1. NaSnP in P6_3mc, no. 186: r2SCAN+D3(BJ) calculated band-gap energy 0.84 eV; vs lab value: optical gap 0.95 eV (from a Tauc plot for an indirect gap, at an unstated temperature, by diffuse reflectance)
2. ScS in P63/mmc: r2SCAN+rVV10 calculated band-gap energy 0.00 eV; vs lab value: ScS (Fm-3m): band gap 0 eV (a metal, no gap)
3. MnGaSi in I4/mmm, no. 139, under biaxial strain of +1% in the (001) plane: hybrid DFT (HSE06) calculated band-gap energy 0.00 eV
4. CoNiCu in I4mm, no. 107: HISS calculated band-gap energy 0.00 eV
5. ordered Cs0.5K0.5NaTe in P-3m1, no. 164: WC calculated band-gap energy 1.94 eV
6. Sc3GeC in Pm-3m, no. 221: DFT (r2SCAN) calculated band-gap energy 0.00 eV
7. BaIn2PbO6 in R-3, no. 148: hybrid DFT (HSE06) calculated band-gap energy 3.31 eV
8. stannous telluride (SnTe) in Pnma, no. 62, -3% biaxial strain in (100), no Poisson relaxation: hybrid DFT (HSE06) calculated band-gap energy 0.00 eV; vs lab value: unstrained SnTe (rock salt): band gap 0.18 eV (300 K, direct)
9. Ta8Cd in I4/mmm, no. 139: DFT-PBEsol calculated band-gap energy 0.00 eV
10. HfTiN2O in I4mm: DD-PBE0 calculated band-gap energy 1.96 eV
11. SrPt2Hg3 in P6/mmm, no. 191, fixed SrPt2Zn3 cell: hybrid DFT (HSE06) calculated band-gap energy 0.00 eV
12. Ag3Cu5 in Cmmm, no. 65: HISS calculated band-gap energy 0.00 eV